Computed values

formula; space group; system; functional; remark; cell volume per atom [Å^3/atom]; experiment
Cd3S2Te4Zn3; Cm; +1.5% biaxial strain in the (001) plane; Stillinger-Weber (force field); -; 28.4; -
Ca4ClSbTe2; I4/mmm; -; mBEEF; -; 32.2; -
PdPt8; I4/mmm; -; GFN1-xTB (tight binding); -; 17.1; -
ordered Si0.25Ge0.75TeI; P1; -; r²SCAN+D3(BJ); -; 36.5; -
TlInSeBr6; I-4; -; revM06; doubtful; 31.5; -
GaGeRb; P63/mmc; -; DFT (r2SCAN); -; 30.0; -
ordered Sn0.8Ge0.2Te; R-3m; -; DFT (LDA); -; 29.4; -
PbSe6Sn5; C2/m; -; SCAN+rVV10; -; 27.2; -
At2Hg; Cmc21; -; rVV10; -; 41.6; -
Mg5O6Zn; P-3m1; +2.25% biaxial strain in the (0001) plane; rigid-ion Morse (force field); -; 9.7; -
Fe2Mn3; P4/mmm; -; DFT (r2SCAN); doubtful: it relaxed to a cell whose proportions differ from the given one's by over 8%; 13.4; -
C49 TiSi2; Cmcm; +1% biaxial strain in the (100) plane; OFR2; -; 14.3; unstrained TiSi2 (Fddd): volume 14.14 Å³/atom (diffraction)
Cd2Hg4S3Se3; P1; -; DFT (r2SCAN); -; 27.5; -
GeO7Sc2Si; Cm; -0.75% biaxial strain in the (001) plane; PET-OMat-S (machine-learned potential); -; 12.2; -
Ag2C3CuN3S3; Cm; +2.4% biaxial strain in the (001) plane; DFT (LDA); -; 19.7; -
VGeP; I4mm; -; HSEsol; -; 12.8; -
Al3Cu2Sc2ZnZr; Amm2; -; hybrid DFT (HSE06); -; 17.1; -
HfMg3Pd4; P4/mmm; -; DFT (r2SCAN); -; 16.5; -
lithium boronitride; P42/mnm; -; hybrid DFT (HSE06); -; 9.2; volume 9.45 Å³/atom (diffraction)
wolframite-type magnesium wolframate; P2/c; -; DFT (r2SCAN); -; 10.9; volume 11.00 Å³/atom (diffraction)
AgAsO4Zn; I-4; -0.75% biaxial strain in the (001) plane; DFT (PBEsol); -; 14.5; -
carbonyl sulphide; R3m; at 4.5 GPa; MACE-MPA-0+D3(BJ) (machine-learned potential); -; 17.8; -
GeInTe2; R-3m; +0.5% uniaxial strain along [1-100]; r²SCAN+SOC; -; 28.4; -
Lu3MgO; Pmmm; -; rMS-RPBEl; -; 21.6; -
ordered HgS0.75Se0.25; Pmn21; -; PET-MAD-S 1.6 (machine-learned potential); -; 27.0; -
NbW3; Immm; at 2 GPa; hybrid DFT (HSE06); -; 16.1; -
Zr2MoWGe4Si4; C222; -; vdW-DF3-opt2; -; 15.8; -
Ir2O8TaV; Immm; -; N12; -; 10.6; -
S3SnTeZr; P3m1; -; r²SCAN+rVV10; -; 25.3; -
Ba4OP2; Cmce; -1% biaxial strain in the (001) plane; DFT (PBEsol); -; 30.3; -
AlPbTe3; P-31m; -; rVV10; -; 33.0; -
Ba3O9Sc2Zr; P-3m1; +4.5% biaxial strain in the (11-20) plane; DFT (r2SCAN); -; 15.5; -